Formula & Space group & System & Theory & Remark & Result & experiment \\
\hline
huttonite (thorium silicate) & - & - & r²SCAN & - & E$_{form}$ -3.61 eV per atom & formation enthalpy = -2111 kJ/mol, or -3.646 eV per atom (by oxide melt solution calorimetry) \\
bilayer with YOI on top of ZrS$_3$ & - & - & HSE06 with r2SCAN's spin-orbit shift & - & calculated band gap of the bottom layer 2.01 eV; calculated band gap of the top layer 4.44 eV & - \\
cubic CoSi$_2$(110)/rhombohedral RbSmO$_2$(10-14), lattice match 3 & - & - & r2SCAN+rVV10 & this method failed a lab check: work of separation & W$_{sep}$ 1.11 J m⁻² & - \\
V/AlAs(001) & - & - & r²SCAN & - & energy per unit interface area 0.640 J m⁻² & - \\
ZrTe$_2$/single-layer GaS contact & - & - & r2SCAN+rVV10 & - & unrelaxed W$_{sep}$ 0.218 J m⁻²; interfacial spacing 3.58 Å; contact work function 5.03 eV; vacuum level with the sheet relative to that without it -0.0873 eV & - \\
tetragonal ZrSiO$_4$(110)/cubic SnTe(100) & - & - & r2SCAN+rVV10 & - & W$_{sep}$ 0.332 J m⁻²; minimum interfacial distance 2.79 Å; interfacial dipole energy 0.0224 eV & - \\
cubic Cu(100)/hexagonal Sc$_2$O$_2$S(0001) & - & - & r2SCAN+rVV10 with HSE06 band edges & this method failed a lab check: a barrier's change between two metals on one substrate & n-type Schottky barrier height 0.979 eV; p-type Schottky barrier height 2.26 eV & - \\
Fm-3m Pt(111) on R-3 Mo3Te4(10-11) & - & - & r2SCAN+rVV10 & - & W$_{sep}$ 1.81 J m⁻²; minimum interfacial distance 2.51 Å; contact potential difference Φ(film) − Φ(substrate) 0.784 eV & - \\
hexagonal Ti$_2$GaN(0001)/cubic LaRu$_2$(111) & - & - & r2SCAN+rVV10 & - & W$_{sep}$ 3.42 J m⁻²; minimum interfacial distance 2.45 Å; contact potential difference Φ(film) − Φ(substrate) 2.84 eV & - \\
R-3c LaCuO3(01-12) on P4/nmm SmSF(001) & - & - & r2SCAN+rVV10 & - & minimum interfacial distance 2.35 Å; interfacial dipole energy -0.512 eV & - \\
rhombohedral CrBr$_3$(0001) on a cubic Si(110) substrate & - & - & r2SCAN+rVV10 with HSE06 band edges & - & VBO (film − the substrate) -1.89 eV; CBO (film − the substrate) -0.00423 eV & - \\
trigonal Te(10-10)/cubic Y$_2$O$_3$(110) & - & - & r2SCAN+rVV10 & - & W$_{sep}$ 0.507 J m⁻²; minimum interfacial distance 2.11 Å; interfacial dipole energy 1.19 eV & - \\
tetragonal TmOI(001) on a tetragonal MgGeP$_2$(001) substrate & - & - & r2SCAN+rVV10 with HSE06 band edges & 4f levels left out & VBO (film − the substrate) -1.28 eV; CBO (film − the substrate) 0.647 eV & - \\
tetragonal CsAgO(101)/cubic InSb(110) & - & - & r2SCAN+rVV10 & - & W$_{sep}$ 0.465 J m⁻²; minimum interfacial distance 2.09 Å; interfacial dipole energy -2.04 eV & - \\
In0.1875Al0.25Ga0.5625N/Al0.5Ga0.5N on GaN(0001) & - & - & HSE06+SOC & - & CBO (second layer − the first layer) 0.809 eV; calculated band gap of the first layer 3.03 eV; calculated band gap of the second layer 4.12 eV & - \\
bilayer with Mg(OH)$_2$ on top of SnS & - & - & HSE06 with r2SCAN's spin-orbit shift & - & calculated band gap of the bottom layer 2.13 eV; calculated band gap of the top layer 4.69 eV & - \\
hexagonal GaN(11-20) on a cubic Si(110) substrate, lattice match 3 & - & - & r2SCAN+rVV10 with HSE06 band edges & - & VBO (film − the substrate) -1.88 eV; CBO (film − the substrate) 0.208 eV & the interface of GaN with Si: valence band offset = 1.8 eV (in size), conduction band offset = 0.5 eV (in size) \\
orthorhombic LiC(011) on a cubic CaS(100) substrate & - & - & r2SCAN+rVV10 with HSE06 band edges & - & VBO (film − the substrate) -1.08 eV; CBO (film − the substrate) 0.171 eV & - \\
cubic Pt(100)/tetragonal ThOS(001) & - & - & r2SCAN+rVV10 with HSE06 band edges & this method failed a lab check: a barrier's change between two metals on one substrate & n-type Schottky barrier height 0.0264 eV; p-type Schottky barrier height 1.82 eV & - \\
tetragonal Ta$_5$Si$_3$(110)/rhombohedral RbErO$_2$(10-14) & - & - & r2SCAN+rVV10 & - & minimum interfacial distance 2.05 Å; interfacial dipole energy 4.19 eV & - \\
rhombohedral PtCoO$_2$(01-12)/cubic BaZrO$_3$(110) & - & - & r2SCAN+rVV10 & this method failed a lab check: work of separation & W$_{sep}$ 1.71 J m⁻² & - \\
P42/mmc PtS(101) on R-3m CdCl2(0001) & - & - & r2SCAN+rVV10 with HSE06 band edges & - & VBO (film − the substrate) 2.73 eV; CBO (film − the substrate) -0.561 eV & - \\
cubic NbN(100)/6H SiC(10-10) & - & - & r2SCAN+rVV10 & - & minimum interfacial distance 1.77 Å; interfacial dipole energy -1.68 eV & - \\
orthorhombic CaZrO$_3$(010)/cubic Si(110) & - & - & r2SCAN+rVV10 & - & W$_{sep}$ 1.62 J m⁻²; minimum interfacial distance 1.73 Å; interfacial dipole energy -2.13 eV & - \\
ZnSc$_3$N$_2$ (zinc scandium nitride) & P6$_3$/mmc & (0001) surface plane & r²SCAN & - & surface energy 1.31 J m⁻² & - \\
R-3m Al4C3(0001) on Fm-3m CaO(100) & - & - & r2SCAN+rVV10 with HSE06 band edges & - & VBO (film − the substrate) 1.91 eV; CBO (film − the substrate) -1.26 eV & - \\
monoclinic As$_2$Te$_3$(001) on a rhombohedral Sb$_2$Te$_3$(0001) substrate & - & - & r2SCAN+rVV10 with HSE06 band edges & - & VBO (film − the substrate) 0.0617 eV; CBO (film − the substrate) 0.515 eV & - \\
tetragonal ZrO$_2$(100)/monoclinic ScAl$_3$N$_4$(010) [wurtzite (11-20)] & - & - & r2SCAN+rVV10 & - & W$_{sep}$ 2.10 J m⁻²; minimum interfacial distance 1.76 Å; interfacial dipole energy -0.812 eV & - \\
P63/mmc Co(0001) on R-3m CaCN2(01-12) & - & - & r2SCAN+rVV10 & - & minimum interfacial distance 2.12 Å; interfacial dipole energy 2.12 eV & - \\
tetragonal CrO$_2$(100)/orthorhombic BaTiO$_3$(100) & - & - & r2SCAN+rVV10 with HSE06 band edges & this method failed a lab check: a barrier's change between two metals on one substrate & n-type Schottky barrier height 1.28 eV; p-type Schottky barrier height 2.24 eV & - \\
hexagonal NbGe$_2$(0001)/rhombohedral B(10-11) & - & - & r2SCAN+rVV10 with HSE06 band edges & this method failed a lab check: a barrier's change between two metals on one substrate & n-type Schottky barrier height 1.69 eV; p-type Schottky barrier height 0.362 eV & - \\
tetragonal SnO$_2$(100)/trigonal SiO$_2$(10-10) & - & - & r2SCAN+rVV10 & - & minimum interfacial distance 1.65 Å & - \\